monoclinic fergusonite LuNbO<sub>4</sub>, +4.5% biaxial strain in the (001) plane / HSE06 / onset of strong absorption (10 per μm): 5.902 eV / reflectance at 589 nm: 13.31 % / refractive index at 589 nm: 2.149 / extinction coefficient at 589 nm: 0.000 / refractive index at 193 nm: 3.165 / extinction coefficient at 193 nm: 0.723
Li<sub>2</sub>Se<sub>3</sub>Si (space group Cc, no. 9) / PET-OMat-S+D3(BJ) (machine-learned potential) (remark: without LO-TO splitting) / top optical phonon: 472 cm⁻¹
CH<sub>3</sub>F<sub>2</sub>NOS (space group P-1, no. 2), -1% biaxial strain in the (100) plane / r2SCAN+D4 / volume: 11.0 Å³ per atom
Au2N2C2SO (space group Pm) / PBEsol+D3 (remark: doubtful) / hole mass (harmonic mean over directions): 0.949 m_e
BiNbO<sub>6</sub>Pb<sub>2</sub> (space group C2/m, no. 12) / PBEsol / density: 9.099 g/cm³ / mean distance to the nearest neighbour: 2.125 Å / lattice constant a: 10.06 Å / lattice constant b: 5.863 Å / lattice constant c: 6.091 Å / β of the conventional cell: 124.4 °
3R-S<sub>2</sub>Ta, +1% biaxial strain in the (0001) plane / HSE12s / density of states within about 0.2 eV of the Fermi level: 0.575 states/eV per atom
NiP<sub>3</sub>Si<sub>2</sub> (space group Imm2, no. 44) / LDA / theoretical band gap: 0.00 eV
CsCl-type RuTi / r²SCAN (remark: doubtful) / shear modulus (Hill average): 118.8 GPa / Young's modulus (Hill average): 304.1 GPa / elastic constant C11: 455.3 GPa / Poisson's ratio (Hill average): 0.280 / longitudinal speed of sound in a polycrystal: 6.746 km/s / transverse speed of sound in a polycrystal: 3.729 km/s
AsTiV (space group P-62m, no. 189) / MACE-MPA-0 (machine-learned potential) (remark: without LO-TO splitting) / top optical phonon: 323 cm⁻¹
hexagonal BaF<sub>2</sub>, at 12 GPa / HSE06 / theoretical band gap: 7.84 eV [lab value: BaF2 (cubic fluorite, Fm-3m) at ambient pressure: band gap 11.0 eV]
C20H12F2N4O4 (space group Cc) / SevenNet-l3i5+D3(BJ) (machine-learned potential) / lowest optical phonon at the zone centre (negative if imaginary): 26.90 cm⁻¹
Co<sub>3</sub>Mn<sub>4</sub>Ni (space group P4/mmm, no. 123) / r²SCAN / energy of formation: -0.20 eV per atom
Hf<sub>3</sub>O<sub>8</sub>W (space group P-4m2, no. 115) / r²SCAN / energy of formation: -3.27 eV per atom
Mo<sub>2</sub>ReTe<sub>6</sub> (space group C2/m, no. 12) / r2SCAN+rVV10 / density of states within about 0.2 eV of the Fermi level: 0.562 states/eV per atom
MgSTe<sub>3</sub>Zn<sub>3</sub> (space group Amm2, no. 38), -1% uniaxial strain along [100] / r²SCAN / theoretical smallest direct gap: 0.909 eV
BGaZr<sub>4</sub> (space group P4/mcc, no. 124), at 5 GPa / optPBE-vdW / volume: 17.9 Å³ per atom
BiInSeTe (space group R3m, no. 160) / PBEsol / volume: 29.7 Å³ per atom
InNiPt<sub>6</sub> (space group P4/mmm, no. 123), +1% biaxial strain in the (100) plane / MGGAC / theoretical band gap: 0.00 eV
CuTa (space group Pm-3m, no. 221) / r²SCAN / energy of formation: 0.20 eV per atom
CoGe<sub>2</sub>Ni<sub>7</sub>Si<sub>2</sub> (space group Pm, no. 6), at 5 GPa / PET-OMat-S (machine-learned potential) / volume: 11.1 Å³ per atom
Co<sub>3</sub>Ni<sub>4</sub>RuSi<sub>4</sub> (space group P-1, no. 2), -1% biaxial strain in the (100) plane / PBEsol / density of states within about 0.4 eV of the Fermi level: 0.767 states/eV per atom / energy relative to the unstrained cell: 2.281 meV/atom / mean in-plane stress, positive in tension: -3.420 GPa
Ba<sub>6</sub>Ni<sub>5</sub>O<sub>15</sub> (space group R32, no. 155) / optB86b-vdW+U / net moment: 0.08 μB per atom
CuInTe<sub>2</sub> (space group Pmn2<sub>1</sub>, no. 31), +3% biaxial strain in the (001) plane / HISS / theoretical smallest direct gap: 0.777 eV / energy relative to the unstrained cell: 9.388 meV/atom / mean in-plane stress, positive in tension: 1.616 GPa [lab value: unstrained CuInTe2 (I-42d): band gap 0.95 eV]
C<sub>6</sub>H<sub>4</sub>Br<sub>2</sub>O<sub>2</sub>S (space group Pc, no. 7) / rVV10 (remark: doubtful) / hole mass (harmonic mean over directions): 3.621 m_e
LiPt<sub>8</sub> (space group I4/mmm, no. 139) / PBEsol / elastic constant C33: 346.7 GPa / elastic constant C44: 125.1 GPa / Poisson's ratio (Hill average): 0.325 / longitudinal speed of sound in a polycrystal: 4.426 km/s / transverse speed of sound in a polycrystal: 2.253 km/s / elastic Debye temperature: 307.7 K
Se<sub>2</sub>Sr<sub>2</sub>Te (space group I4/mmm, no. 139), at 1 GPa / HSE06 / theoretical band gap: 1.49 eV
PtNi3Si4 (space group Cmc21), +1.5% shear strain between [100] and [010] / r²SCAN / density of states within about 0.4 eV of the Fermi level: 0.275 states/eV per atom / energy relative to the unstrained cell: 1.009 meV/atom / shear stress: 1.702 GPa
Cd<sub>3</sub>Te<sub>4</sub>Zn (space group P-43m, no. 215) / DD-r2SCANH / theoretical band gap: 1.88 eV
Co<sub>4</sub>GeV (space group Pmc2<sub>1</sub>, no. 26) / PBEsol / energy of formation: -0.22 eV per atom
NiO<sub>6</sub>Ta<sub>2</sub> (space group P4<sub>2</sub>/mnm, no. 136) / PBEsol / onset of strong absorption (10 per μm): 2.708 eV / reflectance at 589 nm: 23.00 % / refractive index at 589 nm: 2.842 / extinction coefficient at 589 nm: 0.030 / refractive index at 193 nm: 1.759 / extinction coefficient at 193 nm: 1.463
MoO<sub>5</sub>Sr<sub>2</sub> (space group I4mm, no. 107), on the lattice of Ba2MoO5 / HSE06 (remark: doubtful) / mean electron mass: 4.84 electron masses
Sr2CuZn2Sb3 (space group P63/mmc), at 2 GPa / GAM / volume: 27.4 Å³ per atom